Computed values

compound; space group; case; lab value; method; remark; result
Y6ZrTe7; R-3; -; -; HSE06; -; calculated bandgap energy 0.0 eV
AlBeAgTe3; No. 4; -; -; DD-r2SCANH with spin-orbit coupling; -; energy by which the lowest direct gap exceeds the band gap with the DD-r2SCANH functional 0.30 eV
Al6GaSb7; No. 119; H in an interstitial position; -; the study of a defect (r2SCAN+rVV10, against HSE06's band edges); -; defect formation energy E_f (E_F at midgap, most favorable chemical potentials) 1.70 eV
Zr3Lu4O12; No. 2; -; -; HSE06; -; calculated bandgap energy 5.8 eV
RbB5C7N4; No. 156; -; -; r2SCAN; -; calculated bandgap energy 0.3 eV
K6Bi2O; Amm2; -; -; r2SCAN+rVV10; -; ΔH_f -0.7 eV/atom
Bi2Na3O6; No. 13; -; -; r2SCANh; -; "calculated smallest direct band-gap energy E_g,dir 1.44 eV; calculated density 6.11 g/cm³; signed distance to the hull of all other phases (positive above) 40 meV per atom"
Zr2N2Po; No. 62; -; -; HSE06; -; calculated bandgap energy 1.1 eV
InAuTe2; No. 115; -; -; r2SCAN+rVV10; -; incompressibility 50 GPa
Ti2HfN3; No. 139; -; -; r2SCAN; -; "shear modulus μ 182 GPa; E-modulus 447 GPa"
copper aluminum sulfide; No. 26; -; CuAlS2 (I-42d): bulk modulus 99 GPa (300 K, X-ray diffraction under pressure); r2SCAN+rVV10; -; incompressibility 91 GPa
Na2MoO4; Fd-3m; neutral O vacancy, O-rich; -; r2SCAN; -; defect formation energy 5.3 eV
Hf4Y3KSb2Te2O24; No. 147; -; -; r2SCAN; -; calculated bandgap energy 3.9 eV
Nb2Zr2C3As; No. 194; -; -; r2SCAN, harmonic; -; "softest optical mode frequency at the Γ point (r2SCAN, negative for an unstable mode) 63 1/cm; r2SCAN maximum zone-center phonon frequency without the nonanalytic correction 619 1/cm; r2SCAN frequency of the softest cell-doubling mode (imaginary shown as negative) 34 1/cm; frequency of the leading phonon instability in r²SCAN (negative, 0 if no mode is unstable) 0 1/cm; max. phonon freq. (r2SCAN) 624 1/cm; ⟨ω_ph⟩ (r2SCAN) 319 1/cm"
BiTiSbO6; P312; -; -; r2SCAN+rVV10, without spin-orbit coupling, averaged at 300 K, over all directions; -; average hole effective mass 0.68 m0
La3GeTe2; No. 164; -; -; r2SCAN+D4; -; ΔH_f -1.6 eV/atom
pure-silica zeolite A (silicon dioxide); -; -; SiO2 (amorphous, fused silica): band gap 9.0 eV (298 K); HSE06; -; calculated bandgap energy 7.4 eV
Sn6Cu3Ir8Zr7Sc3Li4Sb4(215); No. 6; -; -; r2SCAN; may be polar; γ_surf 1.6 J/m2
Nb2LiS4; No. 166; -; -; r2SCAN+rVV10; -; "shear modulus μ 33 GPa; E-modulus 84 GPa"
Al4GaP5; No. 36; -; -; G0W0 with spin-orbit coupling; -; calculated bandgap energy 2.8 eV
Ti8K3Sb6Te4; No. 166; -; -; r2SCAN+rVV10; -; volume per atom 26 Å^3/atom
V6Mg4Ca5O24; No. 70; -; V6Mg4Ca5O24 (Ia-3d): optical gap 2.59 eV (powder, undoped, UV-vis diffuse reflectance); HSE06; -; "calculated smallest direct band-gap energy E_g,dir 4.95 eV; calculated density 3.43 g/cm³; signed distance to the hull of all other phases (positive above) -21 meV per atom"
H12O3Cd3Cl4I6F2(001); No. 8; -; -; r2SCAN+rVV10; from the mean of two unlike faces; "ionisation potential from a semi-local functional 6.38 eV; electron affinity E_ea calculated with a semilocal XC functional 3.76 eV"
In13Cd2Pt8LiCs; No. 129; -; -; r2SCAN; -; ΔH_f -0.5 eV/atom
Sn4Ru3Sb3; No. 229; -; -; r2SCAN; -; incompressibility 126 GPa
WNa5SbSe8; No. 30; -; -; r2SCAN+rVV10; -; volume per atom 27 Å^3/atom
Zr2Rb3I6Br; No. 15; -; -; r2SCAN+rVV10; -; total magnetic moment per atom 0.0 μB per atom
rhenium(IV) bromide(001); No. 12; sites: 1; -; the study of adsorption in the RPA (on RPBE's orbitals and r2SCAN+rVV10's structures); -; ΔE_ads of CO at the RPA level -0.08 eV
2H-tantalum(IV) selenide; No. 194; -; density 8.669 g/cm³ (2H); r2SCAN; -; "calculated density 8.01 g/cm³; signed distance to the hull of all other phases (positive above) -83 meV per atom"
BaYScO4; Pnma; -; -; r2SCAN; -; "calculated density 5.51 g/cm³; signed distance to the hull of all other phases (positive above) 64 meV per atom; cohesive energy 6.63 eV/atom"
2H-copper(I) chromite; -; -; volume 10.92 Å³/atom (diffraction); r2SCAN+U; -; volume per atom 11 Å^3/atom
Rb3Sc7Zr3S15; Cm; -; -; r2SCAN; -; "calculated density 3.35 g/cm³; signed distance to the hull of all other phases (positive above) 52 meV per atom; cohesive energy 5.29 eV/atom; DOS at E_F 0.25 per eV per atom"